Volume: theory against experiment

### FeOCl (Pmmn)
| source | value | notes |
|---|---|---|
| LDA | 13.23 Å³/atom | calculated |
| r2SCAN | 16.88 Å³/atom | calculated |
| PBE0 | 18.44 Å³/atom | calculated |
| experiment | 16.47 Å³/atom | diffraction |

### V2O3(SeO3)2 (P21/c)
| source | value | notes |
|---|---|---|
| r2SCAN | 13.41 Å³/atom | calculated |
| r2SCAN+rVV10 | 12.96 Å³/atom | calculated |
| experiment | 13.23 Å³/atom | 293 K, diffraction |

### FeB-type HfSi
| source | value | notes |
|---|---|---|
| PBE | 17.17 Å³/atom | calculated |
| LDA | 16.36 Å³/atom | calculated |
| HSE06 | 16.99 Å³/atom | calculated |
| experiment | 16.97 Å³/atom | diffraction |

### Ba4Eu4Zn3PtO15 (P63mc)
| source | value | notes |
|---|---|---|
| r2SCAN | 14.66 Å³/atom | calculated |
| experiment | 14.76 Å³/atom | diffraction |

### N2Se2SCl (Pbca)
| source | value | notes |
|---|---|---|
| HSE06+D3 | 20.4 Å³/atom | calculated |
| experiment | 21.30 Å³/atom | 120 K, diffraction |

### Cd3AsCl3 (Pnma)
| source | value | notes |
|---|---|---|
| r2SCAN+rVV10 | 26.71 Å³/atom | calculated |
| experiment | 26.93 Å³/atom | diffraction |

### monoclinic GeP (C2/m)
| source | value | notes |
|---|---|---|
| PBEsol | 19.62 Å³/atom | calculated |
| PBE | 24.5 Å³/atom | calculated |
| r2SCAN | 22.77 Å³/atom | calculated |
| experiment | 20.75 Å³/atom | 90 K, diffraction |

### InSb3F18 (P-3c1)
| source | value | notes |
|---|---|---|
| r2SCAN | 14.16 Å³/atom | calculated |
| r2SCAN+rVV10 | 13.34 Å³/atom | calculated |
| experiment | 14.25 Å³/atom | 200 K, diffraction |